First-principles data

formula	space group	system	method	remark	result	experimental value
CuAl	P-6m2	-	DFT (PBEsol)	-	phonon-limited resistivity at 300 K 7.7 μΩ cm	CuAl (C2/m): resistivity 11.4 μΩ cm
ZrWGe2	P-6m2	-	DFT (r2SCAN)	-	density of states within about 0.2 eV of the Fermi level 0.853 states/eV per atom; mean Fermi velocity 3.913 10⁵ m/s; Drude plasma energy (mean over directions) 4.645 eV; Drude plasma energy (in the basal plane) 4.535 eV; Drude plasma energy (along c) 4.858 eV; resistivity times mean free path, ρλ (mean over directions) 10.26 10⁻¹⁶ Ω m²	-
half-Heusler LiZnAs	F-43m	at 16 GPa	WC	-	calculated smallest direct gap 1.546 eV	LiZnAs (F-43m) at ambient pressure: band gap 1.5 eV (direct)
calcium carbide-I	-	-	DFT (PBEsol)	without LO-TO splitting	highest zone-center phonon 1862 cm⁻¹	highest zone-centre phonon 1864 cm⁻¹ (powder, Raman at room temperature)
tetragonal W$_2$Mo	I4/mmm, no. 139	-	PET-MAD-S 1.6 (machine-learned potential)	without LO-TO splitting	highest zone-center phonon 234 cm⁻¹	-
rhombohedral ordered ZnS$_{0.5}$Te$_{0.5}$	R3m, no. 160	(0001)-plane biaxial strain: +0.75%	Stillinger-Weber (force field)	-	energy relative to the unstrained cell 1.681 meV/atom; mean in-plane stress, positive in tension 1.450 GPa	-
tetragonal ordered Mg$_{0.5}$Hg$_{0.5}$S	P$\bar{4}$m2, no. 115	uniaxial strain ∥ [001]: -1%	DFT (PBEsol)	-	mean transverse strain 0.398 %	-
wurtzite zinc sulfide	P6$_3$mc, no. 186	(0001)-plane biaxial strain: +1.5%	DFT (LDA)	-	energy relative to the unstrained cell 4.050 meV/atom; mean in-plane stress, positive in tension 2.455 GPa	-
rock-salt SrS	Fm-3m	-1.2% uniaxial strain along [111]	GW (G0W0 from PBE)	-	calculated band gap 3.83 eV	unstrained SrS (Fm-3m): band gap 4.1 eV
cubic ordered AlAs$_{0.25}$P$_{0.75}$	P$\bar{4}$3m, no. 215	-	DFT (PBEsol)	doubtful	static dielectric constant 10.8	-
cubic Li$_4$Zn$_3$CdAs$_4$	P$\bar{4}$3m, no. 215	-	DFT (PBEsol)	-	density 4.954 g/cm³; mean distance to the nearest neighbour 2.559 Å; lattice constant a 5.974 Å; mean distance from Zn to its 4 nearest neighbours 2.560 Å; mean distance from Cd to its 4 nearest neighbours 2.672 Å	-
beta-Sn	I41/amd	-1.6% biaxial strain in the (001) plane	DFT (PBEsol)	-	density of states within about 0.2 eV of the Fermi level 0.450 states/eV per atom; mean Fermi velocity 12.98 10⁵ m/s; Drude plasma energy (mean over directions) 9.122 eV; Drude plasma energy (in the basal plane) 9.390 eV; Drude plasma energy (along c) 8.562 eV; resistivity times mean free path, ρλ (mean over directions) 8.365 10⁻¹⁶ Ω m²	-
zinc-blende AlAs	F-43m	at 2 GPa	GW (G0W0 from PBE)	-	calculated band gap 1.99 eV	AlAs (F-43m) at ambient pressure: band gap 2.16 eV (approximate)
rhombohedral HfTaC	R3m, no. 160	-	DFT (PBEsol)	-	density of states within about 0.2 eV of the Fermi level 0.605 states/eV per atom; mean Fermi velocity 4.166 10⁵ m/s; shear modulus (Hill average) 56.36 GPa; Young's modulus (Hill average) 154.4 GPa; elastic constant C11 357.2 GPa; elastic constant C12 119.1 GPa	-
cubic BN (boron nitride)	F$\bar{4}$3m, no. 216	(001)-plane biaxial strain: +2%	HSE06@PBE	-	calculated smallest direct gap 10.15 eV	BN (hexagonal (h-BN), P63/mmc): smallest direct gap 6.45 eV (film, doped, 300 K, photocurrent excitation spectroscopy)
orthorhombic ordered Sn$_{0.75}$Si$_{0.25}$O$_2$	Immm, no. 71	-	DFT (PBE)	-	energy of mixing from SnO2 and SiO2 in the P42/mnm structure 89.81 meV/atom	-